Calculated properties

At the PET-OMat-S (machine-learned potential) level, CuPt-ordered Al0.5Ga0.5As shows a Hill shear modulus of 39.73 GPa and a VRH Young's modulus of 98.49 GPa.
According to GGA-PBEsol, cubic perovskite lead zirconate has a Hill shear modulus of 82.33 GPa, a VRH Young's modulus of 212.6 GPa, a second-order elastic constant C11 of 326.1 GPa, a second-order elastic constant C12 of 91.57 GPa and a second-order elastic constant C44 of 64.78 GPa. Measurements on PbZrO3 (Pm-3m) find a C11 of 212.3 GPa (cubic perovskite, single crystal, paraelectric phase, about 151 K above the antiferroelectric transition, Brillouin light scattering) and a C44 of 62.6 GPa (cubic perovskite, single crystal, paraelectric phase, close to the antiferroelectric transition temperature, Brillouin light scattering).
At the GFN1-xTB (tight binding) level, lonsdaleite germanium shows a Hill shear modulus of 28.65 GPa, a VRH Young's modulus of 75.60 GPa, a second-order elastic constant C11 of 109.9 GPa, a second-order elastic constant C12 of 60.94 GPa, a second-order elastic constant C13 of 39.70 GPa and a second-order elastic constant C33 of 127.8 GPa. When Ge (Fd-3m) is measured, the shear modulus is 56.46 GPa and the Young's modulus is 131.6 GPa (isotropic aggregate from single-crystal elastic constants).
At the CHGNet 0.3.0 (machine-learned potential) level, ε-iron monosilicide in P2_13 shows a Hill shear modulus of 29.95 GPa, a VRH Young's modulus of 81.54 GPa, a second-order elastic constant C11 of 125.3 GPa, a second-order elastic constant C12 of 84.49 GPa, a second-order elastic constant C44 of 38.75 GPa and a Poisson's ratio from the Hill-averaged bulk and shear moduli of 0.361. Experiment gives it a shear modulus of 116.5 GPa (ultrasonic interferometry with synchrotron X-rays), a Young's modulus of 310 GPa, a C11 of 316.7 GPa (single crystal, 300 K), a C12 of 105.8 GPa (single crystal, 6.5 K, ultrasonic pulse-echo) and a C44 of 125.2 GPa (single crystal, 300 K).
According to PET-OMat-S (machine-learned potential), MnFeCo2Ni4 in Pmm2 has a Hill shear modulus of 84.96 GPa, a VRH Young's modulus of 216.2 GPa, a Poisson's ratio from the Hill-averaged bulk and shear moduli of 0.272, a vL (polycrystal) of 5.600 km/s, a transverse sound velocity vt of the polycrystalline aggregate of 3.134 km/s and a Debye temperature (elastic) of 465.3 K.
According to PET-OMat-S (machine-learned potential), HfCr4C5 in R-3m has a Hill shear modulus of 128.7 GPa, a VRH Young's modulus of 325.5 GPa, a second-order elastic constant C11 of 383.3 GPa, a second-order elastic constant C12 of 137.5 GPa, a second-order elastic constant C13 of 169.0 GPa and a second-order elastic constant C33 of 356.7 GPa.
According to MACE-MPA-0 (machine-learned potential), rock-salt GaAs in Fm-3m (on the lattice of AlAs) has a Hill shear modulus of 38.69 GPa, a VRH Young's modulus of 102.4 GPa, a second-order elastic constant C11 of 192.6 GPa, a second-order elastic constant C12 of 48.50 GPa, a second-order elastic constant C44 of 24.83 GPa and a Poisson's ratio from the Hill-averaged bulk and shear moduli of 0.323. In experiments on unstrained GaAs (F-43m), the shear modulus is 47 GPa (polycrystal, 298 K), the Young's modulus is 116 GPa and the Poisson's ratio is 0.24.
At the PET-OMat-S (machine-learned potential) level, Ta2VN3 in P-6 shows a Hill shear modulus of 148.3 GPa, a VRH Young's modulus of 378.4 GPa, a second-order elastic constant C11 of 461.4 GPa, a second-order elastic constant C12 of 214.1 GPa, a second-order elastic constant C13 of 149.7 GPa and a second-order elastic constant C33 of 585.5 GPa.
According to PET-OMat-S (machine-learned potential), HgZnSTe in R3m has a Hill shear modulus of 19.09 GPa, a VRH Young's modulus of 50.21 GPa, a second-order elastic constant C11 of 75.65 GPa, a second-order elastic constant C12 of 31.85 GPa, a second-order elastic constant C13 of 26.07 GPa and a second-order elastic constant C33 of 87.42 GPa.
At the PBE+D3(BJ) level, AgBiPI in R3m (remark: doubtful) shows a Hill shear modulus of 10.79 GPa, a VRH Young's modulus of 30.27 GPa, a second-order elastic constant C11 of 78.86 GPa, a second-order elastic constant C12 of 41.15 GPa, a second-order elastic constant C13 of 42.43 GPa and a second-order elastic constant C33 of 61.54 GPa.
According to LDA, CuAu-ordered copper indium sulfide (under 2 GPa) (remark: doubtful) has a Hill shear modulus of 26.06 GPa, a VRH Young's modulus of 71.33 GPa, a second-order elastic constant C11 of 138.7 GPa, a second-order elastic constant C12 of 54.28 GPa, a second-order elastic constant C13 of 79.19 GPa and a second-order elastic constant C33 of 112.6 GPa.
According to SevenNet-0 (machine-learned potential), CdZnGa4O8 in C2/m has a Hill shear modulus of 61.55 GPa and a VRH Young's modulus of 165.2 GPa.